Calculated properties

## NiAs-type MoN (space group P63/mmc), +2% uniaxial strain along [1-100]
MACE-MPA-0 (machine-learned potential) results
cell volume per atom: 10.0 A^3/atom
observed: unstrained MoN (P63mc): volume 10.01 Å³/atom (diffraction)

## Cs2SnBr3I3 (space group Fmm2)
PBE results
cell volume per atom: 44.4 A^3/atom